Simulation summary

compound; symmetry; system; theory; remark; result; expt.
tin germanide (SnGe₅); Cm, monoclinic; under an applied pressure of 1 GPa; PBEsol; -; calculated bandgap energy 0.00 eV; -
lanthanum nickel oxide (La₂NiO₄); Cmce, orthorhombic; under an applied pressure of 5 GPa; PBEsol; -; "cell length a 5.266 angstrom; cell parameter along the b axis 12.67 angstrom; cell parameter along the c axis 5.266 angstrom; mass density 7.571 g/cm3; mean nearest-neighbor separation 2.112 angstrom; shortest center-to-vertex distance in the O coordination polyhedron 1.862 angstrom"; "La2NiO4 (Cmce): a = 5.45, b = 12.512, c = 5.527 Å (diffraction, on the paper's own axes); La2NiO4 (Fmmm) at ambient pressure: density 7.02 g/cm³ (powder, 298 K, from literature cell parameters, X-ray density)"
Cd3Be5Te8; R3m; -; r2SCAN; -; E_form -0.42 eV atom⁻¹; -
tungsten molybdenum oxide (W₃MoO₁₂); I4mm, tetragonal; [100] axis strained uniaxially by -1.2%; evGW0@r2SCAN; -; calculated bandgap energy 1.25 eV; -
MgSnSi₂O₇; C2, monoclinic; -; SevenNet-0 (machine-learned potential); without LO-TO splitting; highest optical phonon frequency at Γ 1107 cm⁻¹; -
Na₂SiMoN₄; I4̄, tetragonal; -; PET-OMat-S (machine-learned potential); -; E_form -0.71 eV atom⁻¹; -
intermetallic Cs₃RbSn₄Bi₄; Cm, monoclinic; [001] axis strained uniaxially by -1.5%; PET-OMat-S (machine-learned potential); -; "strain energy Es 0.550 meV per atom; tension-positive uniaxial stress -0.206 GPa"; -
SrIr2Si2; I4/mmm; -; PET-OMAD-S (machine-learned potential); without LO-TO splitting; highest optical phonon frequency at Γ 394 cm⁻¹; -
lead zirconium oxide (PbZrO₃); Amm2, orthorhombic; [001] axis strained uniaxially by +1.5%; HSE06; -; calculated bandgap energy 3.71 eV; -
intermetallic TiVIr₆; P6̄m2, hexagonal; under an applied pressure of 5 GPa; LDA; -; calculated bandgap energy 0.00 eV; -
In₂VCl₅Br; I4mm, tetragonal; -; vdW-DF2; -; "average DOS within approximately ±0.2 eV of the Fermi level 0.609 states/eV per atom; spin polarisation near the Fermi level 99.19 %; largest atomic spin magnetic moment 1.244 μB"; -
InGaN2; R3m; +3.6% shear strain between [11-20] and [1-100]; SevenNet-0+D3(BJ) (machine-learned potential); -; "strain energy Es 3.871 meV per atom; shearing stress (τ) 2.531 GPa"; -
HfTa2TiO8; P2/m; at 2.5 GPa; r2SCAN; -; "cell length a 4.772 angstrom; cell parameter along the b axis 3.089 angstrom; cell parameter along the c axis 9.489 angstrom; mass density 8.504 g/cm3; mean nearest-neighbor separation 2.001 angstrom; shortest center-to-vertex distance in the Hf coordination polyhedron 2.052 angstrom"; -
intermetallic Ni₅CuIn₉; P31m, trigonal; -; BEEF-vdW; -; calculated bandgap energy 0.00 eV; -
CaWO4; I41/a; -; GW (G0W0 from r2SCAN); -; "E_onset (α = 10 μm⁻¹) 6.731 eV; R at 589 nm 10.38 %; real part of the complex refractive index at 589 nm 1.951; extinction coefficient k at 589 nm 0.000; real part of the complex refractive index at 193 nm 2.596; extinction coefficient k at 193 nm 0.008"; refractive index 1.918 (scheelite, at 589 nm)
Ag12In3Au; Im-3m; -; PBEsol; -; calculated bandgap energy 0.00 eV; -
Cd5MgSTe5; Pmm2; -; PET-OMat-S (machine-learned potential); -; E_form -0.55 eV atom⁻¹; -
AgCu5Sn2; Pmm2; -; SevenNet-l3i5 (machine-learned potential); -; E_form 0.02 eV atom⁻¹; -
intermetallic MgHfCu₄; F4̄3m, cubic; -; MS0; -; E_form -0.19 eV atom⁻¹; -
SrReTeO6; P312; -; r2SCAN; -; net magnetic moment μ 0.11 μB per atom; -
barium calcium zinc phosphide (BaCaZnP₂); Cmc2₁, orthorhombic; -; AM05; doubtful: it includes the strain energy of another functional's geometry; E_form -0.97 eV atom⁻¹; -
scandium nickel telluride (Sc₇Ni₂Te₂); Imm2, orthorhombic; [100] axis strained uniaxially by +1.5%; HSE06; -; "average DOS within approximately ±0.4 eV of the Fermi level 0.595 states/eV per atom; strain energy Es 1.593 meV per atom; tension-positive uniaxial stress 1.547 GPa"; -
intermetallic Y₄Ag₂ZnGa; R3̄m, rhombohedral; +2.25% [11̄00]/[112̄0] shear strain; r2SCAN; -; "mean nearest-neighbor separation 3.078 angstrom; shortest center-to-vertex distance in the Zn coordination polyhedron 3.092 angstrom; first-shell Zn bond distance (max.) 3.148 angstrom"; -
CsNa₂PO₄; I4̄2m, tetragonal; -; PET-MAD-S 1.6 (machine-learned potential); -; average volume per atom 15.5 Å³/atom; -
niobium tantalum iridium oxide (Nb₂TaIrO₈); Imm2, orthorhombic; -; PET-OMat-S (machine-learned potential); -; bulk modulus B 230 GPa; -
ruthenium palladium silicide (RuPd₂Si₄); R3̄m, rhombohedral; -; r2SCAN; -; average volume per atom 15.5 Å³/atom; -
indium gallium phosphide (In₂Ga₅P₇); R3m, rhombohedral; -; MACE-MPA-0 (machine-learned potential); -; E_form -0.34 eV atom⁻¹; -
intermetallic LuNi₅; P6/mmm, hexagonal; [0001] axis strained uniaxially by +2%; HSE06; doubtful; average volume per atom 13.5 Å³/atom; unstrained LuNi5 (P6/mmm): volume 13.39 Å³/atom (diffraction)
intermetallic Sc₅Co₄In; P4/mmm, tetragonal; -; LDA; "doubtful; without LO-TO splitting"; highest optical phonon frequency at Γ 318 cm⁻¹; -
intermetallic Ta₈Co; I4/mmm, tetragonal; (001) biaxial strain, ε = -2%; PBEsol; -; average volume per atom 16.5 Å³/atom; -
sodium manganese chloride (Na₃MnCl₅); I4/mcm, tetragonal; -; r2SCAN+rVV10; -; net magnetic moment μ 0.56 μB per atom; -
C₁₈H₁₂Br₄; P1̄, triclinic; (001) biaxial strain, ε = -1.2%; r2SCAN+D3(BJ); doubtful; hole eff. mass (directional harmonic avg.) 0.507 m_e; -